[DFT (r2SCAN)] ZrTeO5 (No. 15): specific isochoric heat capacity cv at T = 298 K = 0.427 J/g·K
[r²SCAN+rVV10] In4CdAs4Se (No. 160), absolute temperature 600 K: size of cubic forces relative to harmonic forces in per cent for classical thermal motion = 27, % of heat-carrying phonon scattering from 4ph processes = 34, Wigner coherence term as a percentage of total κL = 4
[DFT (r2SCAN)] brannerite-type ZnV2O6 (C2/m): static εr = 18.9; vs observed: static permittivity 14.6 (polycrystal, microwave dielectric measurement)
[DFT (r2SCAN)] orthorhombic dysprosium aluminate, absolute temperature 300 K: κL = 11 W/m·K, lattice contribution to thermal conductivity in the isotopically pure limit = 11 W/m·K, lattice thermal conductivity at a grain size of 100 nm = 6.2 W/m·K, lattice component of thermal diffusivity = 3.8 mm²/s, CV = 2.96 MJ/(m³ K), heat-capacity-weighted anharmonic linewidth (% of frequency) = 1.5